First-principles data

| Compound | Symmetry | System | Method | Result | experimental value |
|---|---|---|---|---|---|
| Ba4Sn2RuO10 | I4/mmm | (001) surface | r²SCAN | E_vac − EF 2.1 eV | - |
| monoclinic Ce2Ta2C3 | C2/m, No. 12 | - | r²SCAN | bulk elastic modulus 179 GPa | - |
| orthorhombic titanium dioxide | Pnnm, No. 58 | - | r²SCAN | total magnetic moment per atom 0.0 μ_B/atom | - |
| monoclinic CdAl16Sn7O32 | Pm, No. 6 | - | r2SCANh | bandgap calculated with spin–orbit coupling (SOC) 3.58 eV; D_calc 4.04 g/cm³; energy relative to competing phases 106 meV atom⁻¹ | - |
| tetragonal Ru4Pt3 | I4/mmm, No. 139 | - | r²SCAN | mean atomic volume 14 Å³ per atom | - |
| tetragonal NbRh5P | P4/mmm, No. 123 | - | r²SCAN | total magnetic moment per atom 0.0 μ_B/atom | - |
| orthorhombic SrZr4SbN2 | Cmcm, No. 63 | - | r²SCAN | bulk elastic modulus 97 GPa | - |
| monoclinic Mn2FeOs2Ir | C2/m, No. 12 | - | r²SCAN | heat of formation -0.1 eV per atom | - |
| orthorhombic Sc4GeSe3 | Pnnm, No. 58 | - | r²SCAN | D_calc 4.90 g/cm³; energy relative to competing phases -1 meV atom⁻¹; E_coh per atom 5.11 eV per atom; DOS at the Fermi level 0.52 per eV per atom | - |
| orthorhombic Mg29Zn8Sc2O40 | Pmm2, No. 25 | - | r²SCAN | bulk elastic modulus 169 GPa | - |
| trigonal Na2Si2O3Se2 | P321, No. 150 | - | r²SCAN | total magnetic moment per atom 0.0 μ_B/atom | - |
| rhombohedral BaSr4O5 | R3m, No. 160 | - | r²SCAN | shear modulus G 48 GPa; Young's modulus 122 GPa | - |
| triclinic copper tungstate (010) | P-1, No. 2 | - | the study of adsorption in HSE06+D4 (starting from r2SCAN's structures) | adsorption energy E_ads of H2O calculated using HSE06 with the D4 dispersion correction -0.70 eV; adsorption energy E_ads of NH3 calculated using HSE06 with the D4 dispersion correction -1.02 eV; E_ads(H2O) − E_ads(NH3) (HSE06+D4) 0.31 eV | - |
| tetragonal Nb5Se2S2 | P4_2/n, No. 86 | - | r²SCAN | calculated band gap 0.0 eV | - |
| monoclinic La5Ta2O12 | C2/m, No. 12 | - | a search for hops corrected in HSE06 (with a learned potential, which alone relaxed some or all structures) | HSE06 diffusion barrier for interstitial copper along the most favourable path 1.14 eV | - |
| orthorhombic VSbO5 (010) | Pnma, No. 62 | - | r2SCAN+U+rVV10 | NH3 adsorption energy at a metal or metalloid cation site -1.77 eV | - |
| tetragonal Ca5Te3 | P4/nmm, No. 129 | - | r2SCAN+rVV10 | total magnetic moment per atom 0.0 μ_B/atom | - |
| tetragonal Ga5SbAs4 | I-4, No. 82 | - | r2SCAN+rVV10 | total magnetic moment per atom 0.0 μ_B/atom | - |
| triclinic Al6CrV4SiO24 | P1, No. 1 | - | r²SCAN | D_calc 3.29 g/cm³; energy relative to competing phases 28 meV atom⁻¹; E_coh per atom 6.02 eV per atom | - |
| monoclinic Li2Ca13Ge18N32 | C2, No. 5 | - | r²SCAN | heat of formation -0.6 eV per atom | - |
| monoclinic IrSiTe | P2_1/c, No. 14 | - | DD-r2SCANH with spin-orbit coupling | Eg^dir − Eg (DD-r2SCANH) 0.22 eV | - |
| rhombohedral Zr10C5As6 | R-3m, No. 166 | - | r²SCAN | heat of formation -1.0 eV per atom | - |
| monoclinic scandium vanadate (010) | P2/c, No. 13 | - | r2SCAN+rVV10 | IE (semilocal DFT) 7.89 eV; χ (semilocal DFT) 5.69 eV | - |
| hexagonal molybdenum trioxide | P6_3/m, No. 176 | - | r2SCANh | total magnetic moment per atom 0.0 μ_B/atom | - |
| La2HfRuO6 | P21/c | (11-2) surface | r²SCAN | surface energy γ 1.4 J/m2 | - |
| RbAuSe | Cmcm | - | HSE | calculated band gap 2.7 eV | - |
| monoclinic La2Y5Hf6N15 | Cm, No. 8 | - | r²SCAN | D_calc 8.59 g/cm³; energy relative to competing phases 26 meV atom⁻¹ | - |
| Na21Sr2O(CN2)11(NH2) | P1 | - | r2SCAN+rVV10 | heat of formation -0.7 eV per atom | - |
| monoclinic Ti2TaO6 | C2/m, No. 12 | - | r2SCAN+U | total magnetic moment per atom 0.0 μ_B/atom | - |
| tetragonal thorium germanate | I4_1/a, No. 88 | - | r²SCAN | mean atomic volume 13 Å³ per atom | ThGeO4 (I41/amd): volume = 14.24 Å³/atom (diffraction) |
| Cs4Zr9N12 | P-3m1 | (0001) surface | r2SCAN+rVV10 | surface energy γ 0.1 J/m2 | - |
| orthorhombic MgZnO2 (110) | Cmmm, No. 65 | - | r²SCAN | surface energy γ 0.8 J/m2 | - |